Simulation summary

formula, symmetry, case, measured, functional, remark, result
ScInN2, R-3m, -, -, PET-OMAD-S (machine-learned potential), without LO-TO splitting, highest phonon wavenumber at q = 0 (without LO–TO splitting) 570 cm^-1
BaSrHf2O6, P4/mmm, -1% biaxial strain in the (100) plane, -, PBEsol, -, theoretical minimum direct energy gap 3.802 eV
orthorhombic BiLiO6Te, No. 74, -, -, r2SCAN, -, lattice parameter a 7.281 Å; b lattice parameter 7.340 Å; c 10.39 Å; density 5.260 g/cm^3; average nearest-neighbor distance 2.008 Å; min. O–1NN distance 1.910 Å
211 MAX phase AlCTa2, -, -, -, PBEsol, -, D(E) averaged from about 0.2 eV below to about 0.2 eV above EF 0.340 states/eV per atom
tetragonal ordered Hf2TiSi0.5Ge0.5O8, No. 115, -, -, MACE-MPA-0+D3(BJ) (machine-learned potential), -, mean atomic volume 11.8 Å³/atom
rhombohedral ordered Sr0.5Ca0.5Te, No. 166, -, -, PBE, -, directionally averaged hole effective mass (harmonic mean) 0.343 m_e
cubic FK, No. 225, -, highest zone-centre phonon = 185.8 cm⁻¹, r2SCAN+D3(BJ), without LO-TO splitting, highest phonon wavenumber at q = 0 (without LO–TO splitting) 206 cm^-1
trigonal ordered Si0.5Sn0.5, No. 164, -, -, PW91, doubtful, average electron speed at the Fermi level 4.227 10⁵ m/s
tetragonal Al2Ru, No. 139, at 5 GPa, -, PBE, -, lowest zone-center optical phonon frequency (negative if imaginary) 264.0 cm^-1
orthorhombic As6B5Ga, No. 25, -1% uniaxial strain along [001], -, LDA, -, E(ε) − E(0) 0.963 meV per atom; stress along the uniaxial loading direction (positive for tension) -2.114 GPa
hexagonal ordered Mo0.5W0.5STe, No. 187, -0.75% biaxial strain in the (0001) plane, -, MACE-MPA-0+D3(BJ) (machine-learned potential), without LO-TO splitting, highest phonon wavenumber at q = 0 (without LO–TO splitting) 406 cm^-1
KBiHf2O6, Amm2, +4.5% biaxial strain in the (001) plane, -, PET-OMAD-S (machine-learned potential), -, "E(ε) − E(0) 47.61 meV per atom; average in-plane normal stress (+ tensile, − compressive) 11.57 GPa"
cubic O2Sn, No. 227, -, O2Sn (P42/mnm): volume = 11.91 Å³/atom (diffraction), PBEsol, -, mean atomic volume 14.9 Å³/atom
LiNbO3-type MnO3Sn, -, +2% biaxial strain in the (0001) plane, -, r2SCAN+rVV10, -, total magnetic moment per atom 0.00 μB/atom
L12 FeNi3, -, -, saturation moment per atom = 1.183 μB (magnetic induction), PBE, -, total magnetic moment per atom 1.20 μB/atom
ordered MoSe1.5S0.5, -, sheet, -, r2SCAN, -, theoretical Eg 1.56 eV
h-O3W, No. 191, -, -, PBE, -, Hill shear modulus 112.5 GPa; Hill-averaged Young's modulus 278.5 GPa; C11 372.1 GPa; C12 86.89 GPa; C13 31.16 GPa
wurtzite MgO, No. 186, -, MgO (Fm-3m): band gap = 7.8 eV, PBE, -, theoretical minimum direct energy gap 3.518 eV
trigonal AgSe2Y, No. 156, -, -, SevenNet-l3i5 (machine-learned potential), -, Hill shear modulus 9.14 GPa; Hill-averaged Young's modulus 25.49 GPa; C11 50.69 GPa; C12 39.93 GPa; C13 32.54 GPa; C33 51.00 GPa
orthorhombic Co5Pd, No. 38, +3% biaxial strain in the (001) plane, -, SCAN, -, total magnetic moment per atom 1.60 μB/atom
YCd2Ge2, P-3m1, on the lattice of YAl2Ge2, -, LDA, -, D(E) averaged from about 0.2 eV below to about 0.2 eV above EF 0.312 states/eV per atom
cubic Al2CuRh, No. 225, -, -, PBE, -, formation energy from the elements -0.61 eV atom⁻¹
hexagonal Ge3Hf3N8, No. 174, at 10 GPa, -, PBE, -, mean atomic volume 13.7 Å³/atom
Na2TaNbO6, R3, -, -, PBEsol, -, density 5.808 g/cm^3; average nearest-neighbor distance 2.020 Å; lattice parameter a 5.492 Å; c 13.65 Å; Na-site bond length averaged over the 6 nearest neighbours 2.505 Å